Simulation summary

As measured, LaScO3 (Pnma) has a volume of 13.31 Å³/atom (diffraction). LaScO3 in I4/mcm was studied in DFT (PBEsol), where its V/N equals 12.9 Å³/atom.

Within DFT (PBE), Ge2Si in C2/m (-0.5% biaxial strain in the (001) plane) is found to have a V/N of 22.5 Å³/atom.

Ge3Si5 in Pm was studied in r2SCAN meta-GGA, where its V/N equals 21.0 Å³/atom.

Within DFT (PBE), Al3PAs2 in P3m1 (-1% uniaxial strain along [11-20]) is found to have a V/N of 22.5 Å³/atom.

Within PET-OMAD-S (machine-learned potential), ZrSiC2 in P63mc (+0.75% biaxial strain in the (0001) plane) is found to have a V/N of 13.4 Å³/atom.

AlCu3Pd3Fe in P-4m2 (+2.4% biaxial strain in the (001) plane) was studied in EAM (force field), where its V/N equals 13.8 Å³/atom.

Measurements on unstrained MgSiP2 (I-42d) find a volume of 20.65 Å³/atom (diffraction). chalcopyrite MgSiP2 (+0.8% uniaxial strain along [001]) was studied in DFT (PBEsol), where its V/N equals 20.8 Å³/atom.

W2VCN2 in Cm (+1.5% biaxial strain in the (010) plane) was studied in PET-MAD-S 1.6 (machine-learned potential), where its V/N equals 10.0 Å³/atom.

Ga8Pt3Gd3 in Immm was studied in PBE+U, where its V/N equals 18.8 Å³/atom.

Within PET-OMAD-S (machine-learned potential), VMoGeSi3 in Amm2 (at 1.5 GPa) is found to have a V/N of 13.2 Å³/atom.

Cu5Ca in P6/mmm was studied in DFT (PBEsol), where its V/N equals 14.6 Å³/atom.

Within PBE+D3(BJ), W4SeTe7 in Pm is found to have a V/N of 24.2 Å³/atom.

Mg2SSe in P3m1 was studied in DFT (PBEsol), where its V/N equals 24.3 Å³/atom.

As measured, unstrained SiO2 (P3221) has a volume of 12.54 Å³/atom (diffraction). SiO2 in Pna21 (+1.5% biaxial strain in the (001) plane) was studied in non-SCC DFTB (tight binding), where its V/N equals 14.3 Å³/atom.

Within GFN1-xTB (tight binding), SnSi2 in P6/mmm (remark: doubtful: it relaxed to a cell whose proportions differ from the given one's by over 8%) is found to have a V/N of 17.1 Å³/atom.

Experimentally, unstrained AuZr3 (Pm-3n) has a volume of 20.64 Å³/atom (diffraction). Within PET-OMat-S (machine-learned potential), A15 AuZr3 (-2% biaxial strain in the (110) plane) is found to have a V/N of 20.7 Å³/atom.

Within DFT (PBE), InSc3YN5 in Imm2 (at 10 GPa) is found to have a V/N of 11.9 Å³/atom.

Within vdW-DF-cx, Mo4S3Te5 in Pm is found to have a V/N of 23.7 Å³/atom.

As measured, TiSe (P63/mmc) has a volume of 17.06 Å³/atom (diffraction). TiSe in P63/mmc was studied in MACE-MPA-0 (machine-learned potential), where its V/N equals 17.3 Å³/atom.

Sn2AgMg2 in I41/amd (+0.75% biaxial strain in the (100) plane) was studied in SevenNet-l3i5 (machine-learned potential), where its V/N equals 24.0 Å³/atom.

Within PET-OMat-S (machine-learned potential), Hg8S5Se3 in P3m1 is found to have a V/N of 28.4 Å³/atom.

As measured, TiO2 (I41/amd) at ambient pressure has a volume of 11.35 Å³/atom (298 K, diffraction). anatase TiO2 in I41/amd (at 12 GPa) was studied in DFT (PBEsol), where its V/N equals 10.7 Å³/atom.

Within DFT (PBEsol), CoFe7 in P2/m (-2% uniaxial strain along [010]) is found to have a V/N of 10.8 Å³/atom.

Nb6BC3 in Amm2 was studied in r2SCAN meta-GGA, where its V/N equals 12.2 Å³/atom.